Crystal & Symmetry & System & Theory & Remark & net magnetization [Bohr magnetons per atom] & experiment \\
\hline
BaIrPdO6 & P312 & -2.4% equibiaxial strain in (0001), other strain components zero & LDA & - & 0.3 & - \\
CoIr5Ni3 & P31m & - & r2SCAN & - & 0.5 & - \\
Fe8Ga2AlZn & P-1 & - & LDA & - & 1.5 & - \\
LaCrO3 & R-3c & - & PBEsol+SOC & not the ground state & 0.6 & - \\
TaIrCoNi & I-4m2 & with the lattice vectors of TaIrPtNi & PBEsol+SOC & - & 0.3 & - \\
Fe6IrRh2Au3 & C2/m & - & MS-B86bl & - & 1.8 & - \\
VZn3 & P63/mmc & - & PBEsol & - & 0.2 & - \\
Fe7Al2 & P-3m1 & +2.4% biaxial strain in the (0001) plane & optB88-vdW & - & 1.7 & - \\
V3Fe5 & R32 & - & r2SCAN & doubtful & 0.8 & - \\
Ta3Ti2CN4 & P-6m2 & on the lattice of Ta3V2CN4 & r²SCAN-L & - & 0.1 & - \\
Ba2ScRuO6 & R-3m & with the lattice vectors of Ba2LaRuO6 & r2SCAN & - & 0.3 & - \\
Ra2LaOsO6 & Fm-3m & - & optB86b-vdW & not the ground state & 0.3 & - \\
γ′-trinickel aluminide & - & - & PBEsol+SOC & - & 0.2 & saturation moment per atom 0.0575 μB (L12) \\
Ni2GeO4 & Fd-3m & - & optB88-vdW+U & - & 0.6 & - \\
CoNi2Ga & P4/mmm & with the lattice vectors of PtNi2Ga & LAK & - & 0.6 & - \\
Y6CrIn2N3 & C2/m & - & PBEsol+SOC & - & 0.4 & - \\
ε-triiron nitride & - & - & LDA & - & 1.5 & saturation moment per atom 1.5 μB (spontaneous magnetisation) \\
MnNi & P4/mmm & with the lattice vectors of MnCu & WC & - & 0.0 & - \\
Ti4PdAg3 & P4/mmm & on the lattice of Sc4PdAg3 & HSE06 & - & 0.8 & - \\
BaMo2O4 & I4_1/amd & with the lattice vectors of CaMo2O4 & LDA+U & - & 0.0 & - \\
V3Ge2Sn & P3m1 & - & optB88-vdW & doubtful & 0.3 & - \\
CoNi7 & Cmmm & - & r²SCAN+rVV10 & doubtful: the run may have ended in a false, metastable or unconverged electronic or spin state & 0.6 & - \\
MnFe2ZnN & P4/mmm & +2% biaxial strain in the (110) plane, other dimensions held & HSE06 & - & 1.7 & - \\
CuBi2F8 & C2/m & - & HSE06 & - & 0.1 & - \\
KVCl3 & P6_3/mmc & - & mBEEF & not the ground state & 0.6 & - \\
antiperovskite Co3PdN & - & - & LDA & - & 1.0 & - \\
MnZn5 & Cmmm & - & r2SCAN & - & 0.5 & - \\
Ni5Ge & P-1 & - & PBEsol & - & 0.1 & - \\
Nd2Ni2GeSi & P-6m2 & - & mBEEF & - & 1.3 & - \\
PrNiB2 & Amm2 & - & MS-B86bl & not the ground state & 0.5 & - \\
CoAgNi4Ga2 & I4/mmm & - & WC & - & 0.2 & - \\
CoCu & P63/mmc & - & LDA & - & 0.7 & - \\